[HSE06] chromium germanium carbide MAX phase: lattice parameter a = 3.025 Å, lattice parameter c = 12.441 Å [measured: a = 2.95 Å (powder, X-ray diffraction)]
[r2SCAN] calcium subnitride in R-3m: formation enthalpy = -0.90 eV per atom
[r2SCAN0] SrO2 in I4/mmm: atomic volume = 13.7 Å3/atom [measured: volume 13.76 Å³/atom (diffraction)]
[PBEsol] B11 TiAg: formation enthalpy = -0.08 eV per atom [measured: formation enthalpy -3.199 kJ/mol (powder, direct synthesis calorimetry)]
[BEEF-vdW] chalcopyrite silver gallium diselenide in I-42d: formation enthalpy = -0.45 eV per atom [measured: formation enthalpy -239.4 kJ/mol (298 K, EMF)]
[PBEsol] titanium(II) bromide in P-3m1 (remark: it relaxed far from the starting structure): lattice parameter a = 3.415 Å, lattice parameter c = 6.948 Å [measured: a = 3.629, c = 6.492 Å (CdI2 type)]
[r2SCAN] CsCl-type thallous chloride: incompressibility = 28 GPa [measured: bulk modulus 23.8 GPa]
[revPBE] α-caesium chloride: incompressibility = 10 GPa [measured: bulk modulus 18.2 GPa (295 K, average of room-temperature measurements in Landolt-Börnstein)]